TaV2HfN4 (space group P3m1, trigonal) was studied in PET-OMAD-S (machine-learned potential), where its heat of formation equals -1.37 eV/atom. Within LDA, Ti2AgCu3Al2 (space group Pm) (remark: doubtful: it includes the strain energy of another functional's geometry) is found to have a heat of formation of -0.13 eV/atom. Experimentally, BN (phase not stated) has a formation enthalpy of -254.4 kJ/mol (298 K). Within LDA, boron nitride (space group P-6m2, hexagonal) is found to have a heat of formation of -1.51 eV/atom. Within LAK, Zn2Th (space group P6/mmm, hexagonal) (remark: doubtful: it includes the strain energy of another functional's geometry) is found to have a heat of formation of -0.29 eV/atom. In experiments on YTaO4 (M' monoclinic, P2/c), the formation enthalpy is -2067 kJ/mol (powder, 298 K, oxide melt solution calorimetry with literature oxide enthalpies). T-yttrium tantalate was studied in r2SCAN+rVV10 (remark: doubtful: it includes the strain energy of another functional's geometry), where its heat of formation equals -3.64 eV/atom. Within PBE, AlInSe3 (space group R32, rhombohedral) is found to have a heat of formation of -0.60 eV/atom. Within PET-MAD-S 1.6 (machine-learned potential), TiNbN2 (space group C2/m) is found to have a heat of formation of -1.59 eV/atom. Within PBE, Pb4Al5Ni3Nd2 (space group Cmcm, orthorhombic) is found to have a heat of formation of -0.19 eV/atom.